## HfZrTi4N6 [P3m1]
rSCAN results
theoretical E_gap: 0.0 eV

## Ti4IrCu3 [P4/mmm]
PBE results
theoretical E_gap: 0.0 eV

## Bi2InGaO6 [P-6m2]
GW (G0W0@PBE) results
theoretical E_gap: 2.0 eV

## PtCo3Si4 [R3]
TPSS results
theoretical E_gap: 0.0 eV

## In3Ga2AlSb6 [Cm], -0.75% biaxial strain in the (001) plane
WC results
theoretical E_gap: 0.0 eV

## ordered W0.5Mo0.5Se2 [P-6m2], -1.2% biaxial strain in the (0001) plane
HSE06 results
theoretical E_gap: 1.3 eV
measured: W0.5Mo0.5Se2 (monolayer, P63/mmc): optical gap 1.63 eV (monolayer, 12 K, photoluminescence)

## cubic BaZrO3 [Pm-3m], +1.6% biaxial strain in the (110) plane
GW (G0W0@LDA) results
theoretical E_gap: 4.5 eV
measured: unstrained BaZrO3 (cubic perovskite, Pm-3m): band gap 5.3 eV

## cubic zinc telluride, +1% biaxial strain in the (001) plane
GW (G0W0@PBEsol) results
theoretical E_gap: 2.1 eV
measured: unstrained ZnTe (F-43m): band gap 2.26 eV

## ZrSSe [C2/m]
r2SCAN+D3(BJ) results
theoretical E_gap: 0.7 eV
measured: ZrSSe (P-3m1): band gap 1.46 eV (single crystal, n-type, approximate)

## 2H-copper(I) aluminate [P63/mmc]
GW (G0W0@PBEsol) results
theoretical E_gap: 3.0 eV

## MoP [P-6m2], -1.6% uniaxial strain along [0001]
LDA results
theoretical E_gap: 0.0 eV
measured: unstrained MoP (P-6m2): band gap 0 eV (a metal, no gap)

## Sn2Ge2SSe3 [Pm], +3.6% shear strain between [010] and [001]
HSE06@PBE results
theoretical E_gap: 1.1 eV

## C5Si7 [P3m1], at 6 GPa
vdW-DF results
theoretical E_gap: 0.0 eV

## tetragonal barium dioxide [I4/mmm]
r²SCAN results
remark: doubtful
theoretical E_gap: 2.7 eV

## SrCaMoWO8 [I-4], +3% biaxial strain in the (001) plane, other dimensions held
HSE06@PBE results
theoretical E_gap: 5.6 eV

## ordered Ge0.5Si2.5N4 [Pm]
HSE06@PBE results
theoretical E_gap: 5.7 eV